Calculated properties

| Formula | Symmetry | Case | Method | Remark | Result | lab value |
|---|---|---|---|---|---|---|
| Si₃Ge₉N₁₆ | P1 | - | DFT (PBE) | doubtful: it includes the strain energy of another functional's geometry | energy of mixing from Ge3N4 and Si3N4 in the P31c structure 1.426 meV/atom | - |
| NaAu2CdGe2 | Imm2 | (100) surface, 4.3 Å film | DFT (PBEsol) | - | surface energy 0.87 J/m2 | - |
| anti-CdI2-type silver oxide | - | (101̄1) slab, 12.1 Å film | r2SCAN+rVV10 | - | surface energy 0.97 J/m2 | - |
| CoPtGeSi | Pmc21 | - | DFT (PBE) | - | density of states within about 0.2 eV of the Fermi level 0.242 states/eV per atom | - |
| Hf₂Ti₃N₅ | R3̄m | C substitutional on N (CN) (next to 6 Hf), 6.67% C | DFT (PBE) | - | lattice constant a 3.107 Å; lattice constant c 37.80 Å; mean distance from the doped site to its 6 nearest neighbours 2.235 Å; change in volume per atom 0.549 % | - |
| ZrTiGe₂Si₂ | C2 | Al substitutional on Si (AlSi) (10-fold site), 25% Al | r2SCAN meta-GGA | - | density of states within about 0.4 eV of the Fermi level 0.399 states/eV per atom | - |
| WSSe | P3̄m1 | neutral W vacancy (VW), 24-atom cell, from the pure elements | r2SCAN meta-GGA | doubtful: it includes the strain energy of another functional's geometry | defect formation energy 5.41 eV | - |
| TiNbP₂ | Imm2 | - | DFT (PBE) | - | transverse speed of sound in a polycrystal 4.055 km/s; elastic Debye temperature 535.5 K | - |
| K₄BrCl₃ | Im3̄m | - | DFT (PBEsol) | - | highest zone-centre vibration of the computed cell 143.4 cm⁻¹; energy of mixing from KCl and KBr in the Pm-3m structure 7.376 meV/atom; hole mass (harmonic mean over directions) 1.136 m_e; shear modulus (Hill average) 11.16 GPa; Young's modulus (Hill average) 28.45 GPa; Poisson's ratio (Hill average) 0.275 | - |
| Sc₂Co | I4/mcm | (101) slab, 8.4 Å film | DFT (PBE) | - | surface energy 1.32 J/m2 | - |
| alpha-cristobalite SiO2 | P41212 | - | WC | - | calculated smallest direct gap 5.707 eV | SiO2 (P42/mnm): optical gap = 8.75 eV (single crystal, 290 K, optical absorption threshold) |
| In₂CS | R3m | - | DFT (PBEsol) | - | calculated gap between filled and empty levels 0.000 eV | - |
| inverse Heusler Cr₂CoAl | - | (110) slab, 4.0 Å film | DFT (PBE) | doubtful | work function 4.47 eV | - |
| In2GaN3 | Cmc21 | (100) surface, 5.2 Å film | DFT-LDA | - | ionization energy 5.22 eV | - |
| Na₂PdC₂ | P3̄m1 | Ag substitutional on Pd (AgPd), 1 in 6 | r2SCAN meta-GGA | doubtful | net spin moment of the cell 0.304 μB; largest spin moment on one atom 0.009 μB | - |
| B2 VFe | - | - | AM05 | - | volume 11.5 Å³/atom | volume = 12.32 Å³/atom (diffraction) |
| RbKLa₂Te₄ | C2/m | (010) slab, 4.7 Å film | PET-OMat-S (machine-learned potential) | - | surface energy 0.33 J/m2 | - |
| EuTe (europium telluride) | Fm3̄m | (001) slab, 15.9 Å film | DFT (PBE) | doubtful: it includes the strain energy of another functional's geometry | surface energy 0.23 J/m2 | - |
| FePtSi₂ | P2₁ | (001) slab, 4.7 Å film | DFT (PBEsol) | doubtful | surface energy 1.29 J/m2 | - |
| La₂ScAlO₆ | R3̄ | - | vdW-DF-C09 | - | hole mass (harmonic mean over directions) 0.985 m_e | - |
| SnO₂ (tin dioxide) | P3₁21 | - | SevenNet-l3i5 (machine-learned potential) | - | energy of formation -1.32 eV/atom | SnO2 (tetragonal, P42/mnm): formation enthalpy = -581 kJ/mol (293 K) |
| TaW3Se8 | P-6m2 | neutral W vacancy (site 1 of 2), 36-atom cell, from the pure elements | PET-OMAD-S (machine-learned potential) | doubtful: it includes the strain energy of another functional's geometry | defect formation energy 4.38 eV | - |
| CaPbTi₂O₆ | Pmm2 | - | MACE-MPA-0 (machine-learned potential) | doubtful: it relaxed to a cell whose proportions differ from the given one's by over 8% | bulk modulus 78 GPa | - |
| MnBiFe₂O₆ | R3 | - | DFT (PBE) | not the ground state | net moment 0.94 μB/atom | - |
| TeO2 | P43212 | (101) surface, 8.1 Å film | HSE06 hybrid DFT | - | electron affinity 3.36 eV | - |
| ScCu₂AlO₄ | P3̄m1 | (112̄0) slab, 6.0 Å film | SevenNet-0 (machine-learned potential) | - | surface energy 0.84 J/m2 | - |
| GeBi₂Te₄ | - | Cd substitutional on Bi (CdBi) in a sheet, under +1% of biaxial strain in its plane, 1 in 8 | r2SCAN meta-GGA | doubtful: the k-mesh, or the interpolation on it, may be too coarse | work function 5.55 eV | - |
| PdCoOSe | R3m | - | PET-MAD-S 1.6 (machine-learned potential) | - | bulk modulus 142 GPa | - |
| CuPt-ordered Ga₂AsSb | - | - | DFT (PBEsol) | doubtful | density of states within about 0.4 eV of the Fermi level 0.038 states/eV per atom | - |
| YScGa4N6 | Cm | C substituting for N (site 3 of 4), 5.56% C | DFT (PBE) | doubtful | net spin moment of the cell 0.998 μB | - |
| NbSnS₄ | P3m1 | - | r2SCAN+D3(BJ) | - | density of states within about 0.4 eV of the Fermi level 0.317 states/eV per atom | - |
| Ta₂MoCo₉ | R3m | - | DFT (PBEsol) | - | volume 11.4 Å³/atom | - |